Benchmark for YbMg2Bi2 (P-3m1)

Volume
- calculated, SevenNet-0 (machine-learned potential): 30.77 Å³/atom
- calculated, r2SCAN+rVV10: 29.21 Å³/atom
- calculated, DFT (r2SCAN): 29.69 Å³/atom
- calculated, DFT-PBE: 30.14 Å³/atom
- measured: 29.57 Å³/atom (173 K, diffraction)

Lattice constant a
- calculated, DFT-PBE: 4.768 Å
- measured: 4.726 Å (173 K, diffraction)
- measured: 4.732 Å (CaAl2Si2 type, trigonal, 300 K, neutron powder diffraction)

Band gap
- calculated, hybrid DFT (HSE06): 0.81 eV
- calculated, DFT (r2SCAN): 0.06 eV
- calculated, PW91: 0.00 eV
- calculated, DFT-PBEsol: 0.00 eV
- calculated, r2SCAN+rVV10: 0.00 eV
- measured: 0.3 eV (powder, thermal gap from Arrhenius fit of intrinsic resistivity)
- measured: 0.2 eV (powder, thermal gap from Arrhenius fit of intrinsic resistivity)